Calculated properties

1. (01-15)-oriented 9R Li surface in R-3m: r²SCAN+rVV10 work function 3.18 eV [experimental value: Li (Im-3m): work function 2.93 eV]
2. Hg1 In1 P1 Se1 in R3m: Boltzmann equation in the hybrid HSE06 share of the lattice thermal conductivity that is tunnelling between modes at 300 K by the Boltzmann equation in HSE06 1.67 %, ratio of the best direction's lattice thermal conductivity to the worst's at 300 K by the Boltzmann equation in HSE06 1.67, lattice thermal conductivity in its worst direction at 300 K by the Boltzmann equation in HSE06 2.04 W/(m K), mean width of the phonons, as a share of their frequency, at 300 K by the Boltzmann equation in HSE06 3.37 %, mean lattice thermal conductivity in HSE06 at 300 K 2.96 W/(m K)
3. AgInS2 in Pna21: HSE lattice thermal conductivity along a at 300 K by the Boltzmann equation in HSE06 1.36 W/(m K), lattice thermal conductivity along b at 300 K by the Boltzmann equation in HSE06 1.50 W/(m K), lattice thermal conductivity along c at 300 K by the Boltzmann equation in HSE06 1.64 W/(m K), free path beyond which half of the heat is carried at 300 K by the Boltzmann equation in HSE06 71.4 nm, mean lattice thermal conductivity with one isotope of each element at 300 K by the Boltzmann equation in HSE06 1.51 W/(m K), share of the heat-carrying phonons' scattering that is by four-phonon collisions at 300 K by the Boltzmann equation in HSE06 27.7 %
4. O5 P1 Sb1 in C2/c: HSE calculated least direct gap 4.86 eV, calculated band gap with spin-orbit coupling 4.87 eV, density 4.41 g/cm³, energy above competing phases -101 meV/atom
5. Ba2 Hf1 O4 in I4/mmm: B3LYP, of the electrons alone, at long wavelengths birefringence 0.021, refractive index 1.954
6. N3 Sc4 Tl1 in P63/mmc: the bands' velocities (r²SCAN, with PBEsol's spin-orbit correction) plasma energy in r2SCAN, with any correction for spin-orbit coupling 3.69 eV
7. B4 Mg1 in Pnma: the Wannier-Mott model (on r²SCAN's masses and permittivity) binding energy of the exciton by the Wannier-Mott model 0.023 eV, radius of the exciton by the Wannier-Mott model 30.1 Å
8. Hf2 Pd3 Zn1 in P4mm: the bands' velocities (r²SCAN, with PBEsol's spin-orbit correction) plasma energy in r2SCAN, with any correction for spin-orbit coupling 3.54 eV
9. BaZnSbF in P4/nmm: PBEsol, quasi-harmonic to first order mean linear thermal expansion at 300 K by PBEsol 17.8 10⁻⁶/K, mean linear thermal expansion from 300 to 1000 K by PBEsol 18.3 10⁻⁶/K, mean Grüneisen parameter at 300 K by PBEsol 1.39, thermal pressure coefficient at 300 K by PBEsol 2.37 MPa/K
10. SnMoO4 in I41md: r²SCAN (remark: only rough, in a semimetal) ratio of the second-greatest to the greatest of the three principal plasma energies 1
11. O4 Ru1 Sb1 in I41md: r²SCAN calculated least direct gap 0.85 eV
12. LiYCu2P2 in P-3m1: r²SCAN formation energy -0.91 eV/atom
13. Sc1 Zr7 in Immm: r²SCAN with the coupling to phonons Sommerfeld coefficient γ in r2SCAN, with any correction for spin-orbit coupling 12.88 mJ/(mol K²)
14. PoO2 in Fm-3m: HSE calculated band gap 2.58 eV
15. Bi2 Br1 Lu1 O4 in P4/mmm: the Bethe-Salpeter equation for an X-ray absorption spectrum (on r²SCAN's bands) cross-section at the first peak of the O K edge by the Bethe-Salpeter equation 2.07 Mb
16. Y3BiS6 in P21/m: r²SCAN density 4.94 g/cm³, energy above competing phases 26 meV/atom, cohesive energy 5.12 eV/atom